DFT results

1. orthorhombic CuC2N3 in Cmcm, (001) biaxial strain, ε = -1%: r2SCAN+D3(BJ) energy relative to the unstrained cell 0.275 meV/atom, mean in-plane stress, positive in tension -0.350 GPa
2. tau-MnAl, (110) biaxial strain, ε = -0.8%: r2SCAN density of states within about 0.2 eV of the Fermi level 0.505 states/eV per atom, mean Fermi velocity 5.398 10⁵ m/s, spin polarisation near the Fermi level -44.87 %, largest spin moment on one atom 2.851 μB, energy relative to the unstrained cell 1.001 meV/atom, mean in-plane stress, positive in tension -1.567 GPa [measured: unstrained MnAl (τ, P4/mmm): ordered moment = 1.94 μB (for Mn)]
3. orthorhombic strontium calcium gold phosphide (SrCaAu2P2) in Imm2: MS-B86bl volume 22.4 Å³/atom
4. tetragonal Ca-Mg-Pt compound CaMg2Pt2 in I4/mmm: HSE06 density of states within about 0.2 eV of the Fermi level 0.292 states/eV per atom, shear modulus (Hill average) 26.10 GPa, Young's modulus (Hill average) 70.37 GPa, elastic constant C11 96.39 GPa, elastic constant C12 55.74 GPa, elastic constant C13 66.91 GPa
5. D03 Mn3Ga: r2SCAN (remark: doubtful) lowest optical phonon at the zone centre (negative if imaginary) 147.4 cm⁻¹
6. trigonal CdMgSSe in P3m1: PBEsol formation energy -0.94 eV/atom
7. orthorhombic Sn2GeSiO8 in Cmm2: r2SCAN lattice constant a 6.389 Å, lattice constant b 6.405 Å, lattice constant c 5.997 Å, density 6.308 g/cm³, mean distance to the nearest neighbour 1.868 Å
8. monoclinic BaSrLa2Zn4Si4 in C2/m: PBEsol longitudinal speed of sound in a polycrystal 4.914 km/s, transverse speed of sound in a polycrystal 2.958 km/s, elastic Debye temperature 341.9 K
9. YCuP in P-6m2: HISS computed band gap 0.00 eV
10. Hg2Zn3S2Te3 in R3m, +1% biaxial strain in the (10-10) plane: PBEsol (remark: without LO-TO splitting) highest zone-center phonon 308 cm-1
11. tetragonal magnesium copper indium sulfide (Mg2CuInS4) in I-42m: r2SCAN mean electronic relative permittivity 5.423, long-wavelength refractive index (mean over directions) 2.329
12. matlockite-type SrFBr: HSE06 computed band gap 6.41 eV
13. Zr2Nb2AlGa in Cmcm: r2SCAN volume 19.2 Å³/atom
14. orthorhombic Ag2TiSeTe2 in Cmc21, same cell size and shape as Ag2SnSeTe2: r2SCAN (remark: without LO-TO splitting) highest zone-center phonon 285 cm-1
15. orthorhombic Tl3H2Br in Immm, at 1.5 GPa: r2SCAN (remark: without LO-TO splitting) highest zone-center phonon 790 cm-1
16. B1 InAs, (001) biaxial strain, ε = +1%: HSE06 (remark: without LO-TO splitting) highest zone-center phonon 121 cm-1 [measured: unstrained InAs (F-43m): highest zone-centre phonon = 215 cm⁻¹ (polycrystal, far-infrared reflectivity)]
17. hexagonal Ba-Pt-Ag compound BaPt3Ag2 in P6/mmm, same cell size and shape as BaPt3Cu2: OFR2 density of states within about 0.2 eV of the Fermi level 0.510 states/eV per atom
18. trigonal Ni-Cu-Al compound NiCuAl2 in P3m1: SevenNet-l3i5 (machine-learned potential) shear modulus (Hill average) 36.23 GPa, Young's modulus (Hill average) 98.86 GPa, elastic constant C11 155.8 GPa, elastic constant C12 100.2 GPa, elastic constant C13 96.27 GPa, elastic constant C33 201.4 GPa
19. orthorhombic ordered GaP0.4Sb0.6 in Imm2: PET-MAD-S 1.6 (machine-learned potential) (remark: without LO-TO splitting) highest zone-center phonon 354 cm-1
20. tetragonal Cu-Au-Zn compound Cu2AuZn3 in P4/mmm: rSCAN computed band gap 0.00 eV
21. monoclinic MgHg3S2SeTe in Cm: r2SCAN formation energy -0.49 eV/atom
22. tetragonal ordered Hf0.75Ti0.25N in P4/mmm: mBEEF volume 10.9 Å³/atom
23. trigonal ordered CdS0.5Se0.5 in P3m1: SCAN computed smallest direct gap 1.093 eV
24. orthorhombic Nb-Mo compound NbMo7 in Cmmm: vdW-DF2 computed band gap 0.00 eV